* WAu6Sn in P4/mmm: LAK (remark: doubtful: it includes the strain energy of another functional's geometry) heat of formation 0.47 eV per atom
* rhombohedral LiCu$_{2}$Rh$_{3}$S$_{6}$ in #148: DFT-PBEsol heat of formation -0.52 eV per atom
* tetragonal Sc$_{4}$Zr$_{2}$Al$_{2}$ON in #139: DFT-PBEsol heat of formation -1.29 eV per atom
* NbCo5 in Cmmm: r2SCAN+rVV10 heat of formation 0.01 eV per atom
* tetragonal Mg$_{4}$GeSe$_{5}$ in #87: PET-OMAD-S (machine-learned potential) heat of formation -1.05 eV per atom
* hexagonal HfB$_{2}$: DFT-r2SCAN heat of formation -1.07 eV per atom [measured: formation enthalpy = -336.1 kJ/mol]
* tetragonal Ca$_{2}$La$_{4}$Sn$_{2}$CN in #139: MS0 heat of formation -0.77 eV per atom
* monoclinic Pt$_{2}$InF$_{8}$ in #12: DFT-r2SCAN (remark: doubtful: it includes the strain energy of another functional's geometry) heat of formation -1.78 eV per atom
* Ga4N2PSb in Cm: SevenNet-l3i5 (machine-learned potential) heat of formation -0.03 eV per atom
* NbV2N in C2/m: PET-OMat-S (machine-learned potential) heat of formation -0.73 eV per atom
* rhombohedral MgAgI$_{3}$ in #148: PBEsol+D3(BJ) (remark: doubtful: it includes the strain energy of another functional's geometry) heat of formation -0.98 eV per atom
* rhombohedral BaSrIrGa in #160: DFT-r2SCAN heat of formation -0.48 eV per atom